| Crystal | Space group | System | experiment | Theory | Remark | Result |
|---|---|---|---|---|---|---|
| CoYI | P-3m1, No. 164 | - | - | r²SCAN+rVV10 | - | volumetric mass density 5.75 g/cm³; cohesive energy per atom 4.46 eV per atom; total DOS at the Fermi energy 0.247 per eV per atom |
| Ba2CaReO6 | I4/m | - | - | DFT (PBE) | - | total magnetic moment per atom 0.0 μB per atom |
| CdC2N2 | C2/m, No. 12 | - | CdC2N2 (Pn-3m): formation enthalpy = 38.8 kcal/mol (298 K) | DFT (r2SCAN) | - | ΔEf 0.5 eV per atom |
| Ba2LaN2 | P-3m1 | - | - | vdW-DF-cx | - | average volume per atom 26 A^3/atom |
| MnBaLiO4 | P63, No. 173 | - | - | DFT (PBE) | - | largest local moment 1.37 μB; magnetization 0.00 T; min(E_non-FM) − EFM -2 meV per magnetic atom |
| Ga2TeS2 | I41md | - | - | DFT (r2SCAN) | - | calculated energy gap 2.5 eV |
| Li3SbS4 | I-43m, No. 217 | - | - | hybrid DFT (HSE06) | - | calculated direct band gap 3.06 eV; volumetric mass density 2.82 g/cm³; decomposition energy ΔEd (compound minus competing phases) 167 meV/atom |
| PtGeSe | Pca21, No. 29 | - | - | r²SCAN+rVV10 | - | total magnetic moment per atom 0.0 μB per atom |
| CrCsBrCl2 | I4/mcm, No. 140 | - | - | r²SCAN+U+rVV10 fit to orders, Monte Carlo | - | Curie temperature from exchange parameters fitted to energies of magnetic configurations 224 K |
| CoLiF4 | I41md, No. 109 | - | CoLiF4 (P21/c): volume = 10.65 Å³/atom (diffraction) | r²SCAN+U | - | average volume per atom 11 A^3/atom |
| α-P4S4 | C2/c, No. 15 | - | - | hybrid DFT (HSE06) | - | calculated direct band gap 2.98 eV |
| Lu3Ca5As6 | R3, No. 146 | - | - | DFT (r2SCAN) | - | ΔEf -1.4 eV per atom |
| ScFeNa2O4 | P2/m, No. 10 | - | - | r²SCAN+U | - | calculated energy gap 2.3 eV |
| NaSrBi6 | Fm-3m | - | - | r²SCAN+rVV10 | - | G-modulus 11 GPa; Young's modulus 30 GPa |
| KGeI3 | P21/m, No. 11 | start: r²SCAN | - | GW (G0W0@r²SCAN) | - | calculated energy gap 3.5 eV |
| AuRbSe2 | C2/c, No. 15 | - | - | HSEsol | - | ΔEf -0.6 eV per atom |
| Hf2CCl2 | P-3m1, No. 164 | - | - | r²SCAN+rVV10 | - | total magnetic moment per atom 0.0 μB per atom |
| FeCuCsF6 | C2/c, No. 15 | - | - | a test of r²SCAN+U's magnetic order (no splitting calculated) | - | mean AM spin splitting at the HSE06 level 0.000 eV |
| K2NaSb | P63/mmc | - | - | DFT (r2SCAN) | - | ΔEf -0.6 eV per atom |
| ScZr2Br2Cl5 | P1 | - | - | r²SCAN+rVV10 | - | volumetric mass density 3.67 g/cm³; decomposition energy ΔEd (compound minus competing phases) 14 meV/atom; cohesive energy per atom 4.64 eV per atom |
| TlPo2O6 | Immm | - | - | DFT (r2SCAN) | - | ΔEf -0.8 eV per atom |
| SnBa2Te3 | Imm2, No. 44 | - | - | r²SCAN+rVV10 | - | volumetric mass density 5.33 g/cm³; decomposition energy ΔEd (compound minus competing phases) 48 meV/atom; cohesive energy per atom 4.03 eV per atom |
| scheelite-type ErLiF4 | - | - | - | hybrid DFT (HSE06) | 4f levels left out | calculated direct band gap 10.42 eV |
| OsCoF6 | R-3, No. 148 | - | - | r²SCAN+U | - | ΔEf -2.1 eV per atom |